DFT results

Formula	Symmetry	System	Functional	Resistivity at 300 K [μΩ cm]	measured
B2 RuAl	Pm-3m	at 10 GPa	r2SCAN meta-GGA	6	RuAl (Pm-3m) at ambient pressure: resistivity = 14.3 μΩ cm (polycrystal, 300 K, van der Pauw)
rock-salt scandium monoantimonide	-	-	DFT (PBEsol)	15	-
AlB2-type MgB2	P6/mmm	-2.4% biaxial strain in the (11-20) plane, other dimensions held	DFT (PBEsol)	5	unstrained MgB2 (P6/mmm): resistivity = 9.6 μΩ cm (polycrystal, 300 K)
NiB	Cmcm	-2.4% biaxial strain in the (100) plane	DFT (PBEsol)	9	unstrained NiB (Cmcm): resistivity = 50 μΩ cm (298 K)
tin monoarsenide	I4mm	-	r2SCAN meta-GGA	10	SnAs (Fm-3m): resistivity = 50 μΩ cm (298 K)
hexagonal WC	P-6m2	-	DFT (PBEsol)	11	resistivity = 20 μΩ cm (hexagonal, 293 K)
β-brass (ZnCu)	-	-	r2SCAN meta-GGA	4	resistivity = 5 μΩ cm
B2 YZn	Pm-3m	+2% biaxial strain in the (001) plane	r2SCAN meta-GGA	42	unstrained YZn (β' (ordered beta-brass type), Pm-3m): resistivity = 30 μΩ cm (single crystal, 298 K, approximate value)